compound & symmetry & system & functional & remark & result & measured \\
\hline
VPd₃Se₄ & P4̄3m & - & optB88-vdW & - & volume 25.5 Å³ per atom & - \\
Cs₂LiAlCl₆ & Fm3̄m & under 0.5 GPa pressure & DFT (r2SCAN) & - & lowest optical phonon at the zone centre (negative if imaginary) 63.56 cm⁻¹; mean electronic relative permittivity 2.898; long-wavelength refractive index (mean over directions) 1.702; birefringence (extraordinary less ordinary index) 0.000 & - \\
BI₃ & P6₃/m & - & PET-OMat-S+D3(BJ) (machine-learned potential) & without LO-TO splitting & top optical phonon 676 cm⁻¹ & - \\
ZnS & P6₃mc & +2% (0001) biaxial strain & DFT (r2SCAN) & - & volume 20.1 Å³ per atom & unstrained ZnS (16-layer polytype, P63mc): volume = 19.78 Å³/atom (diffraction) \\
InSc3Ag2 & P4/mmm & - & DFT (r2SCAN) & - & volume 20.8 Å³ per atom & - \\
CuHg₂GaSe₄ & I4̄ & - & PET-OMat-S (machine-learned potential) & - & bulk modulus 50 GPa & - \\
Rb₂KTlI₄ & P2/m & uniaxial strain ε = +2.4% along [100] & PET-MAD-S 1.6 (machine-learned potential) & - & energy relative to the unstrained cell 0.932 meV/atom; uniaxial stress, positive in tension 0.270 GPa & - \\
rhombohedral BaTiO₃ & - & uniaxial strain ε = +2.25% along [112̄0] & DFT (r2SCAN) & - & lattice constant c 6.986 Å; density 5.870 g/cm³; mean distance to the nearest neighbour 2.055 Å; shortest distance from O to its first shell of neighbours 1.848 Å; longest distance from O to its first shell of neighbours 2.253 Å; mean transverse strain -0.452 % & unstrained BaTiO3 (R3m): a = 5.654, c = 6.953 Å (diffraction); unstrained BaTiO3 (phase not stated): density = 6.02 g/cm³ (with 0.45 wt% Fe2O3) \\
LiAuSb₂ & C2/m & - & TASK & - & density of states within about 0.2 eV of the Fermi level 0.344 states/eV per atom; mean Fermi velocity 7.712 10⁵ m/s & - \\
MoSi₅Sn₆ & P3m1 & - & DFT (r2SCAN) & without LO-TO splitting & top optical phonon 344 cm⁻¹ & - \\
ordered Mg₀.₅Hg₀.₅S & R3̄m & - & hybrid DFT (HSE06) & - & calculated smallest direct gap 3.091 eV; hole mass (harmonic mean over directions) 0.938 m_e & - \\
ZnAl2TiO6 & R3 & - & r²SCAN+D3(BJ) & - & static permittivity 15.9 & - \\
ordered Ge₀.₅Si₀.₅O₂ & Pmmm & - & DFT (r2SCAN) & - & lowest optical phonon at the zone centre (negative if imaginary) 168.8 cm⁻¹; mean lattice thermal conductivity at 300 K 37.49 W/(m K); mean lattice thermal conductivity at 300 K with a single isotope of each element 39.12 W/(m K) & - \\
W₃Rh & Pm3̄m & - & AM05 & without LO-TO splitting & top optical phonon 227 cm⁻¹ & - \\
ordered In₀.₅Ga₀.₅Se₀.₅S₀.₂₅Te₀.₂₅ & Cm & - & DFT (LDA) & - & mean electron mass 0.09 electron masses & - \\
TiFeO₃ & Amm2 & - & PBEsol+SOC & - & net moment 0.80 μB per atom & - \\
BiSb₃Se₄Te₂ & R3m & - & rVV10 & - & calculated smallest direct gap 0.206 eV & - \\
PbGe₃Se₂Te₂ & Cm & - & DFT-PBEsol & without LO-TO splitting & top optical phonon 173 cm⁻¹ & - \\
InVO₄ & Cmcm & uniaxial strain ∥ [100]: +1.6%, transverse dimensions constant & DFT (r2SCAN) & - & calculated band gap 3.55 eV & - \\
MoCoRh5Ga & Pmmm & - & DFT-PBEsol & - & lowest optical phonon at the zone centre (negative if imaginary) 122.1 cm⁻¹ & - \\
MgSc₂Cu & P4/mmm & - & DFT (r2SCAN) & - & density of states within about 0.2 eV of the Fermi level 0.632 states/eV per atom; mean Fermi velocity 3.777 10⁵ m/s; Drude plasma energy (mean over directions) 3.880 eV; Drude plasma energy (in the basal plane) 3.834 eV; Drude plasma energy (along c) 3.970 eV; resistivity times mean free path, ρλ (mean over directions) 14.85 10⁻¹⁶ Ω m² & - \\
Ti₆MoAlC₄ & P6̄m2 & - & PET-MAD-S 1.6 (machine-learned potential) & - & energy of formation -0.79 eV per atom & - \\
ordered KLiSe₀.₅Te₀.₅ & P4mm & - & PBEsol+D3(BJ) & - & energy of formation -1.26 eV per atom & - \\
Fe₃CoPt₂ & P4/mmm & - & HISS & doubtful: it relaxed to a cell whose proportions differ from the given one's by over 8% & net moment 2.17 μB per atom & - \\
ZrNbSe4 & P2/m & - & r²SCAN+rVV10 & - & lattice constant a 6.204 Å; lattice constant b 3.622 Å; lattice constant c 6.307 Å; density 5.858 g/cm³; mean distance to the nearest neighbour 2.626 Å; mean distance from Nb to its 6 nearest neighbours 2.619 Å & - \\
ordered Ge₀.₁₂₅Si₀.₈₇₅ & Cmm2 & lattice fixed to that of SnSi₇ & hybrid DFT (HSE06) & - & calculated smallest direct gap 0.901 eV & - \\
LaCu₂Zn₂ & I4/mmm & +2% (110) biaxial strain & BEEF-vdW & - & volume 19.3 Å³ per atom & - \\
MgCdHg₄Te₆ & P3m1 & - & DFT-PBEsol & - & elastic constant C44 11.28 GPa; Poisson's ratio (Hill average) 0.354; longitudinal speed of sound in a polycrystal 2.907 km/s; transverse speed of sound in a polycrystal 1.383 km/s; elastic Debye temperature 142.6 K & - \\
BaCu2GeS3Se & P1 & - & r²SCAN0 & - & calculated smallest direct gap 2.804 eV & - \\
Mg3Cu2ZnSi2 & P3m1 & - & r²SCAN+rVV10 & - & energy of formation -0.01 eV per atom & - \\
TaAu₅ & C2/m & - & vdW-DF3-opt1 & - & volume 17.4 Å³ per atom & - \\
RuGa₂ & Fddd & under 1.5 GPa pressure & DFT (r2SCAN) & - & volume 13.9 Å³ per atom & - \\